DFT results

Task: estimate the SevenNet-0 (machine-learned potential) result for CsLaSn2O6 (P4/mmm).
Answer: lowest optical phonon at the zone centre (negative if imaginary) -30.64 cm⁻¹

Q: What does r2SCAN+rVV10 give for Cr3Ni (Pm-3n)?
A: The reflectance at 589 nm is 70.98 %, the refractive index at 589 nm is 3.573, the extinction coefficient at 589 nm is 5.324, the refractive index at 193 nm is 0.817 and the extinction coefficient at 193 nm is 2.478.

Task: estimate the MACE-MPA-0+D3(BJ) (machine-learned potential) result for rocksalt YN (Fm-3m) (biaxial ε∥ = -1.5%, (111) plane).
Answer: volume 14.2 Å³ per atom
In experiments on unstrained YN (Fm-3m), the volume is 14.50 Å³/atom (diffraction).

Task: estimate the MEAM (force field) result for Ni3Fe4Mn (C2).
Answer: shear modulus (Hill average) 56.31 GPa, Young's modulus (Hill average) 152.0 GPa, Poisson's ratio (Hill average) 0.349, longitudinal speed of sound in a polycrystal 5.481 km/s, transverse speed of sound in a polycrystal 2.638 km/s and elastic Debye temperature 389.4 K